Calculated properties

DFT (r2SCAN) gives rock-salt gallium monophosphide a formation energy from the elements of -0.02 eV/atom. When GaP (F-43m) is measured, the formation enthalpy is -100 kJ/mol, or -0.53 eV/atom (298 K, thermochemical tables). GFN1-xTB (tight binding) predicts that Ge5Si3C2 [R3m] has a DOS within ~0.2 eV of EF of 0.133 states/eV per atom. r²SCAN+D3(BJ)-ATM predicts that 2H-tungsten(IV) selenide [P6_3/mmc] ((0001) plane strained biaxially by -3.6%, remaining dimensions unchanged) has a strain energy per atom of 44.11 meV atom⁻¹ and a ⟨σ∥⟩ (tension positive) of -10.17 GPa. r²SCAN+D4 gives AgNO2 [Imm2] (+1.2% uniaxial strain along [100]) an electron effective mass of 1.73 m₀. DFT (PBEsol) gives ordered Hf0.2Zr0.8O2 [I4/m] ((001) plane strained biaxially by +1.5%, remaining dimensions unchanged) a mean NN distance of 2.205 Å, a shortest O–neighbor distance in the first coordination shell of 2.200 Å and a d_max from O to its first coordination shell of 2.218 Å. DFT (r2SCAN) predicts that ordered Zn0.5Hg0.5S [P3m1] has a theoretical minimum direct band gap of 0.746 eV. DFT (PBEsol) gives NbBSi2 [R3m] ((0001) plane strained biaxially by +3%, remaining dimensions unchanged) a mean NN distance of 2.331 Å, a shortest Nb–neighbor distance in the first coordination shell of 2.327 Å and a d_max from Nb to its first coordination shell of 2.750 Å. DFT (PBEsol) gives Hf2GeSiO8 [I-4] an electron effective mass of 1.22 m₀.